vdW-DF2 predicts that β-SrBr2 (Fm-3m) has a theoretical band gap of 3.71 eV.

PBEsol gives Sr₆Ir₃Zn₂Cd (Cm) a density of 5.726 g/cm³, a mean distance to the nearest neighbour of 2.794 Å, a lattice constant a of 7.641 Å, a lattice constant b of 13.22 Å, a lattice constant c of 8.144 Å and a β of the conventional cell of 108.5 °.

r2SCAN gives Ga₃AlP₂Bi₂ (P3m1) a density of states within about 0.2 eV of the Fermi level of 0.083 states/eV per atom.

HSEsol+SOC gives CoPSe (P2₁3) (remark: without LO-TO splitting) a highest zone-center phonon frequency of 434 cm⁻¹.

BEEF-vdW gives Y₂ScInN₄ (P4/mmm) (-1% biaxial strain in the (001) plane) a lowest optical phonon at the zone centre (negative if imaginary) of -198.4 cm⁻¹.

GW (G0W0 from r²SCAN) gives In₃GaP₂Sb₂ (C2) (+2% biaxial strain in the (100) plane) a theoretical smallest direct gap of 0.595 eV.

r2SCAN gives Pt₄Pd₆LiNi (I4/mmm) a density of 14.31 g/cm³, a mean distance to the nearest neighbour of 2.662 Å, a lattice constant a of 3.902 Å, a lattice constant c of 22.62 Å and a mean distance from the Ni site to its 12 nearest neighbours of 2.630 Å.

PBEsol predicts that GaAl2NAs2 (Imm2) has a volume of 18.1 Å³ per atom.

vdW-DF2 predicts that SrCu₂Al (R-3m) has an elastic Debye temperature of 278.5 K.

PBEsol predicts that NaRhSe₂ (R-3m) has a formation energy of -0.68 eV per atom.

EV93 predicts that M'-LuTaO₄ has a mean electronic relative permittivity of 4.511 and a long-wavelength refractive index (mean over directions) of 2.124. Experiment gives LuTaO4 (P2/c) an electronic permittivity of 4.18 (M'-type fergusonite, P2/a, ceramic, 300 K, infrared reflectivity fit).

HSE06 predicts that MgGeO₃ (R32) has a theoretical band gap of 5.05 eV. Measurements on MgGeO3 (Pbca) find an optical gap of 5.68 eV (polycrystal, 295 K, diffuse reflectance).

r²SCAN+D3(BJ) predicts that LiYSSe (R3m) (remark: without LO-TO splitting) has a highest zone-center phonon frequency of 302 cm⁻¹.

SOGGA11 gives InBiO₄ (P2/c) (+3% biaxial strain in the (001) plane) a lowest optical phonon at the zone centre (negative if imaginary) of 92.61 cm⁻¹.

PET-OMat-S (machine-learned potential) gives zinc-blende HgSe (F-43m) (-2% biaxial strain in the (110) plane) a volume of 30.1 Å³ per atom. As measured, unstrained HgSe (F-43m) has a volume of 28.15 Å³/atom (diffraction).

MS1 predicts that ZrGe₅N₈ (R-3m) has a theoretical smallest direct gap of 0.986 eV.

PBEsol gives AlB₂PAs₂ (Imm2) (at 15 GPa) a lowest optical phonon at the zone centre (negative if imaginary) of 115.7 cm⁻¹, a mean lattice thermal conductivity at 300 K of 107.2 W/(m K) and a mean lattice thermal conductivity at 300 K with a single isotope of each element of 108.0 W/(m K).

PBEsol predicts that EuAgSn₃ (I4mm) (remark: without LO-TO splitting) has a highest zone-center phonon frequency of 188 cm⁻¹.

LDA predicts that Mg2Cd2HgTe5 (R3m) (at 3 GPa) has a theoretical band gap of 0.68 eV.

MACE-MPA-0 (machine-learned potential) predicts that Sn2Ge4Si3C3 (P1) has a formation energy of 0.51 eV per atom.

PBEsol gives InAl₂N₃ (P-3m1) (+3% uniaxial strain along [1-100]) a lowest optical phonon at the zone centre (negative if imaginary) of 148.5 cm⁻¹, a mean lattice thermal conductivity at 300 K of 10.44 W/(m K), a lattice thermal conductivity across the c axis at 300 K of 11.01 W/(m K) and a mean lattice thermal conductivity at 300 K with a single isotope of each element of 10.45 W/(m K).

r²SCAN+SOC gives Mg2Zn2Se3Te (Cm) a volume of 22.5 Å³ per atom.

r²SCAN+rVV10 gives LiMgInO₃ (Imm2) a mean electron effective mass of 0.33 electron masses.

rVV10 gives SnB₂O₃F₂ (P31m) a mean electron effective mass of 1.08 electron masses.